DFT results

Calculations on LaZn3 (No. 221) with DFT-PBEsol (remark: doubtful) yield a mean Fermi velocity ⟨vF⟩ of 3.252 10⁵ m/s. Calculations on AuAg2Sb (No. 156) with DFT-PBEsol (remark: doubtful) yield a mean Fermi velocity ⟨vF⟩ of 10.87 10⁵ m/s. With PW91, we obtain for CaCuSe2 (No. 123) a mean Fermi velocity ⟨vF⟩ of 7.003 10⁵ m/s. Calculations on TaCo2Ag (No. 123) with DFT-r2SCAN yield a mean Fermi velocity ⟨vF⟩ of 4.180 10⁵ m/s. Calculations on TaSbS2 (No. 187) with DFT-PBEsol (remark: doubtful) yield a mean Fermi velocity ⟨vF⟩ of 7.438 10⁵ m/s. With vdW-DF2, we obtain for B32 LiGa (-1% biaxial strain in the (001) plane) a mean Fermi velocity ⟨vF⟩ of 8.026 10⁵ m/s, a strain energy per atom of 0.183 meV atom⁻¹ and a half-trace of the in-plane stress tensor (compression negative) of -0.172 GPa. Calculations on L12 TiPd3 (No. 221) with DFT-PBE yield a mean Fermi velocity ⟨vF⟩ of 2.485 10⁵ m/s. With DFT-r2SCAN, we obtain for ordered Ta0.5Nb0.5N (No. 123) (remark: doubtful) a mean Fermi velocity ⟨vF⟩ of 8.608 10⁵ m/s. Calculations on L12 YIn3 (on the lattice of YSn3) with DFT-r2SCAN yield a mean Fermi velocity ⟨vF⟩ of 7.027 10⁵ m/s, a Voigt–Reuss–Hill shear modulus of 22.43 GPa, a VRH Young's modulus of 58.11 GPa, an elastic stiffness coefficient c11 of 78.41 GPa, an elastic stiffness coefficient c12 of 31.72 GPa and an elastic stiffness coefficient c44 of 21.84 GPa. Calculations on alpha-Ta2C (P-3m1) (at 9 GPa) with DFT-PBEsol (remark: doubtful) yield a mean Fermi velocity ⟨vF⟩ of 4.109 10⁵ m/s. Calculations on TiTaSi2 (No. 123) (on the lattice of TiTaAl2) with DFT (LDA) (remark: doubtful) yield a mean Fermi velocity ⟨vF⟩ of 4.155 10⁵ m/s. With DFT-PBEsol, we obtain for IrSn2 (No. 225) (remark: doubtful) a mean Fermi velocity ⟨vF⟩ of 7.583 10⁵ m/s. With DFT-PBEsol, we obtain for beta-cobalt aluminide (remark: doubtful) a mean Fermi velocity ⟨vF⟩ of 2.957 10⁵ m/s. Calculations on rock-salt cadmium selenide with DFT-PBEsol yield a mean Fermi velocity ⟨vF⟩ of 4.494 10⁵ m/s and an energy difference ΔE with respect to the wurtzite phase of 92.49 meV atom⁻¹. With vdW-DF, we obtain for Ti2CuGa (No. 123) (on the lattice of Ti2CuAl) (remark: doubtful) a mean Fermi velocity ⟨vF⟩ of 2.530 10⁵ m/s. With DFT (LDA), we obtain for nickel trialuminide (No. 187) (remark: doubtful) a mean Fermi velocity ⟨vF⟩ of 5.863 10⁵ m/s. With revPBE, we obtain for WMo3 (P4/mmm) a mean Fermi velocity ⟨vF⟩ of 4.877 10⁵ m/s. Calculations on hexagonal close-packed zinc (+2.4% biaxial strain in the (0001) plane, other dimensions held) with DFT-PBEsol yield a mean Fermi velocity ⟨vF⟩ of 12.59 10⁵ m/s, a polarization-averaged intraband plasma energy of 9.135 eV, a bare in-plane plasma frequency ωp,ab of 8.177 eV, a bare c-axis plasma frequency ωp,c of 10.80 eV, a direction-averaged ρλ of 8.735 10⁻¹⁶ Ω m² and a basal-plane resistivity scaling figure of merit (ρ0λ) of 10.17 10⁻¹⁶ Ω m². When unstrained Zn (P63/mmc) is measured, the plasma energy is 10.01 eV and the plasma energy is 10 eV. With DFT-PBEsol, we obtain for VFe2In (Fm-3m) (on the lattice of VFe2Al) a mean Fermi velocity ⟨vF⟩ of 1.821 10⁵ m/s and a maximum site-projected spin moment of 0.000 μB. With DFT-PBE, we obtain for L12 Pt3Ag a mean Fermi velocity ⟨vF⟩ of 4.106 10⁵ m/s. Calculations on CuAu3 (No. 221) with DFT (LDA) yield a mean Fermi velocity ⟨vF⟩ of 8.188 10⁵ m/s, a Voigt–Reuss–Hill shear modulus of 39.04 GPa, a VRH Young's modulus of 109.7 GPa, an elastic stiffness coefficient c11 of 224.2 GPa, an elastic stiffness coefficient c12 of 176.3 GPa and an elastic stiffness coefficient c44 of 54.21 GPa. Calculations on cubic ReO3 (Pm-3m) (+2.4% biaxial strain in the (001) plane) with DFT-r2SCAN yield a mean Fermi velocity ⟨vF⟩ of 8.492 10⁵ m/s, a polarization-averaged intraband plasma energy of 5.634 eV, a bare in-plane plasma frequency ωp,ab of 5.568 eV, a bare c-axis plasma frequency ωp,c of 5.764 eV, a direction-averaged ρλ of 13.42 10⁻¹⁶ Ω m² and a basal-plane resistivity scaling figure of merit (ρ0λ) of 13.47 10⁻¹⁶ Ω m². Experiment gives ReO3 (Pm-3m) a plasma energy of 5.5 eV (by Drude analysis of optical data, on a bulk sample). Experiment gives unstrained ReO3 (Pm-3m) a plasma energy of 5.5 eV. With DFT (LDA), we obtain for RhAl (P63/mmc) (remark: doubtful) a mean Fermi velocity ⟨vF⟩ of 5.210 10⁵ m/s. With DFT-PBEsol, we obtain for TaAl (No. 221) (remark: doubtful) a mean Fermi velocity ⟨vF⟩ of 4.651 10⁵ m/s.